In the lab, CaAgAs (P-62m) shows a volume of 21.32 Å³/atom (diffraction). We ran PBE on CaAgAs [P4/nmm] and found that its cell volume per atom is 22 A^3/atom. When Hg3(AsO4)Cl (P213) is measured, the volume is 16.34 Å³/atom (diffraction). When Hg3(AsO4)Cl [P213] is calculated with r²SCAN, the cell volume per atom is 17 A^3/atom. When yttrium magnesium indium chloride (YMgInCl₆) [P312, trigonal] is calculated with r²SCANh, the cell volume per atom is 30 A^3/atom. We ran r²SCAN on actinium manganese silicide (AcMnSi) [I4₁md, tetragonal] and found that its cell volume per atom is 25 A^3/atom. When lanthanum platinum germanide (La₃Pt₄Ge₄) [Immm, orthorhombic] is calculated with r²SCAN, the cell volume per atom is 20 A^3/atom. We ran r²SCAN+U on copper nickel oxide (Cu₂Ni₃O₈) [R3̄m, rhombohedral] and found that its cell volume per atom is 10 A^3/atom. When Mn3Ni2PdAs3 [Imm2] is calculated with r²SCAN, the cell volume per atom is 16 A^3/atom. We ran PBE on Ni₂Hg₃Te₂Cl₆ [P3̄m1, trigonal] and found that its cell volume per atom is 29 A^3/atom. We ran PBE on calcium iron oxide (CaFe₂O₄) [Cc, monoclinic] and found that its cell volume per atom is 15 A^3/atom. We ran r²SCAN on strontium yttrium silicide (SrYSi₄) [I4̄m2, tetragonal] and found that its cell volume per atom is 21 A^3/atom. We ran r²SCAN on intermetallic Li₃ZnGa₆ [R3̄m, rhombohedral] and found that its cell volume per atom is 17 A^3/atom. We ran PBE on magnesium palladium oxide (Mg₄PdO₅) [C2/m, monoclinic] and found that its cell volume per atom is 10 A^3/atom. When Ca2CdAs2 (Cmc21) is measured, the volume is 25.44 Å³/atom (296 K, diffraction). When calcium cadmium arsenide (Ca₂CdAs₂) [Cmc2₁, orthorhombic] is calculated with r²SCAN+rVV10, the cell volume per atom is 25 A^3/atom. When TlBOF₂ [Pnma, orthorhombic] is calculated with r²SCAN, the cell volume per atom is 14 A^3/atom. When TaPtIn [F-43m] is calculated with r²SCAN, the cell volume per atom is 20 A^3/atom. We ran r²SCAN+rVV10 on Ac₂GeI₂ [R3̄m, rhombohedral] and found that its cell volume per atom is 41 A^3/atom. When cobalt bromide (CoBr₂) [Pnnm, orthorhombic] is calculated with r²SCAN+U+rVV10, the cell volume per atom is 24 A^3/atom. When sodium cobalt oxide (Na₂Co₃O₆) [C2/m, monoclinic] is calculated with r²SCAN, the cell volume per atom is 10 A^3/atom. When LaSbSiO6 [P312] is calculated with r²SCAN, the cell volume per atom is 13 A^3/atom. When beta-PtI₂ is calculated with r²SCAN+rVV10, the cell volume per atom is 32 A^3/atom. We ran r²SCAN on AlIr₄RhSc₂B₂ [P2/m, monoclinic] and found that its cell volume per atom is 13 A^3/atom. We ran r²SCAN on K₃AgC₃N₃ [P1̄, triclinic] and found that its cell volume per atom is 27 A^3/atom. When wurtz-stannite CdAg₂GeS₄ is calculated with r²SCAN, the cell volume per atom is 23 A^3/atom. We ran PBE on scandium titanium copper silicide (Sc₂TiCu₂Si₃) [Cmcm, orthorhombic] and found that its cell volume per atom is 16 A^3/atom.